Calculated properties

According to HSE06+D3, AuBr$_{3}$ (gold(III) bromide) (P-1) (1.5 GPa) has an a-axis length of 6.260 angstrom, a b lattice parameter of 6.277 angstrom, a lattice parameter c of 6.614 angstrom, a D$_{calc}$ of 6.227 g cm⁻³, an average distance from each atom to its closest neighbor of 2.418 angstrom and a shortest bond length from Au to its first coordination sphere of 2.401 angstrom.

According to r²SCAN, MgCdZnS3 (P3m1) has an a-axis length of 3.978 angstrom, a lattice parameter c of 9.835 angstrom, a D$_{calc}$ of 3.675 g cm⁻³, an average distance from each atom to its closest neighbor of 2.408 angstrom, a shortest bond length from Cd to its first coordination sphere of 2.511 angstrom and a maximum distance from Cd to its first-shell neighbors of 2.535 angstrom.

At the r²SCAN level, Au$_{2}$GeSb (R-3m) shows an a-axis length of 3.965 angstrom, a lattice parameter c of 18.61 angstrom, a D$_{calc}$ of 11.56 g cm⁻³ and an average distance from each atom to its closest neighbor of 2.723 angstrom.

As measured, unstrained BeS (cubic, F-43m) has a density of 2.36 g/cm³ (298 K). At the r²SCAN level, BeS (beryllium sulfide) (P4$_{2}$/mnm) (uniaxial [001] strain of +0.5%) shows an a-axis length of 5.904 angstrom, a lattice parameter c of 3.480 angstrom, a D$_{calc}$ of 2.249 g cm⁻³, an average distance from each atom to its closest neighbor of 2.093 angstrom, a shortest bond length from Be to its first coordination sphere of 2.093 angstrom and a maximum distance from Be to its first-shell neighbors of 2.134 angstrom.

According to HSE06, RbICl$_{2}$ (rubidium dichloroiodide) (R-3m) has an a-axis length of 6.275 angstrom, a lattice parameter c of 12.43 angstrom, a D$_{calc}$ of 3.330 g cm⁻³ and an average distance from each atom to its closest neighbor of 2.818 angstrom.

According to r²SCAN, SnGe (P-6m2) has an a-axis length of 4.316 angstrom, a lattice parameter c of 7.138 angstrom, a D$_{calc}$ of 5.519 g cm⁻³, an average distance from each atom to its closest neighbor of 2.566 angstrom and an average distance between Ge and its 4 nearest neighbours of 2.608 angstrom.

According to r²SCAN, AgAuAl$_{2}$O$_{4}$ (P-6m2) has an a-axis length of 2.890 angstrom, a lattice parameter c of 12.24 angstrom, a D$_{calc}$ of 7.931 g cm⁻³, an average distance from each atom to its closest neighbor of 1.967 angstrom, a shortest bond length from Al to its first coordination sphere of 1.916 angstrom and a maximum distance from Al to its first-shell neighbors of 1.921 angstrom.

According to r²SCAN, ScHf$_{4}$Ti (Amm2) ((100) in-plane biaxial strain of -1.2%) has an a-axis length of 5.010 angstrom, a b lattice parameter of 9.410 angstrom, a lattice parameter c of 5.435 angstrom, a D$_{calc}$ of 10.46 g cm⁻³, an average distance from each atom to its closest neighbor of 3.069 angstrom and a shortest bond length from Hf to its first coordination sphere of 3.054 angstrom.

In experiments on unstrained MoS2 (3R, R3m), a = 3.17, c = 18.38 Å and the density is 5.0098 g/cm³ (single crystal). According to rev-vdW-DF2, rhombohedral molybdenum disulfide (uniaxial [11-20] strain of +1.5%) has an a-axis length of 3.174 angstrom, a lattice parameter c of 18.38 angstrom, a D$_{calc}$ of 4.926 g cm⁻³, an average distance from each atom to its closest neighbor of 2.405 angstrom, a shortest bond length from Mo to its first coordination sphere of 2.405 angstrom and a maximum distance from Mo to its first-shell neighbors of 2.419 angstrom.

Experimentally, unstrained Co4N (Pm-3m) has a = 3.738 Å. According to r²SCAN, gamma′-tetracobalt nitride (uniaxial [111] strain of -1%) has an a-axis length of 3.702 angstrom, a D$_{calc}$ of 8.178 g cm⁻³, an average distance from each atom to its closest neighbor of 2.002 angstrom, a shortest bond length from Co to its first coordination sphere of 1.851 angstrom, a maximum distance from Co to its first-shell neighbors of 2.629 angstrom and a mean lateral strain ε$_{lat}$ of 0.388 %.

According to HSE06, In$_{3}$Al$_{4}$P$_{4}$As$_{3}$ (R3m) (4 GPa) has an a-axis length of 3.993 angstrom, a lattice parameter c of 68.71 angstrom, a D$_{calc}$ of 4.206 g cm⁻³, an average distance from each atom to its closest neighbor of 2.410 angstrom, a shortest bond length from P to its first coordination sphere of 2.325 angstrom and a maximum distance from P to its first-shell neighbors of 2.521 angstrom.

At the r²SCAN level, TiNbRu$_{2}$ (C2/m) shows an a-axis length of 6.229 angstrom, a b lattice parameter of 6.231 angstrom, a lattice parameter c of 3.115 angstrom, a D$_{calc}$ of 9.421 g cm⁻³, an average distance from each atom to its closest neighbor of 2.697 angstrom and an average distance between Nb and its 8 nearest neighbours of 2.698 angstrom.

In the lab, unstrained PbTiO3 (P4mm) shows a density of 7.72 g/cm³ (ceramic). In the lab, unstrained PbTiO3 (tetragonal perovskite, P4mm) shows a = 3.899, c = 4.153 Å. According to r²SCAN, macedonite (lead titanate) ((110) in-plane biaxial strain of -1%) has an a-axis length of 3.832 angstrom, a lattice parameter c of 4.441 angstrom, a D$_{calc}$ of 7.716 g cm⁻³, an average distance from each atom to its closest neighbor of 1.981 angstrom, a shortest bond length from Pb to its first coordination sphere of 2.479 angstrom and a maximum distance from Pb to its first-shell neighbors of 2.812 angstrom.

At the r²SCAN level, LaScPd2Ga2 (P-3m1) shows an a-axis length of 4.457 angstrom, a lattice parameter c of 6.990 angstrom, a D$_{calc}$ of 7.402 g cm⁻³ and an average distance from each atom to its closest neighbor of 2.757 angstrom.

At the r²SCAN level, Fr$_{2}$CuAgTiS$_{4}$ (C222) shows an a-axis length of 6.084 angstrom, a b lattice parameter of 14.23 angstrom, a lattice parameter c of 5.717 angstrom, a D$_{calc}$ of 5.325 g cm⁻³, an average distance from each atom to its closest neighbor of 2.619 angstrom and a shortest bond length from S to its first coordination sphere of 2.287 angstrom.

According to r²SCAN, SrTiPt2Ga (I-4m2) (-1% biaxial strain in the (001) plane) has an a-axis length of 4.127 angstrom, a lattice parameter c of 11.70 angstrom, a D$_{calc}$ of 9.925 g cm⁻³, an average distance from each atom to its closest neighbor of 2.713 angstrom, a shortest bond length from Ga to its first coordination sphere of 2.586 angstrom and a maximum distance from Ga to its first-shell neighbors of 2.586 angstrom.